First-principles data

r2SCAN meta-GGA run on Sr2Hg (I4/mmm) finished: cell volume per atom = 39.1 Å3/atom
r2SCAN meta-GGA run on CuS (P-6m2) finished: cell volume per atom = 16.8 Å3/atom; vs observed: CuS (P63/mmc): volume 17.04 Å³/atom (diffraction)
r²SCAN+rVV10 run on ordered Mg0.5Hg0.5Se (I-42d) finished: cell volume per atom = 27.4 Å3/atom
r²SCAN+rVV10 run on Lu3MgN (Pm-3m) finished: cell volume per atom = 20.9 Å3/atom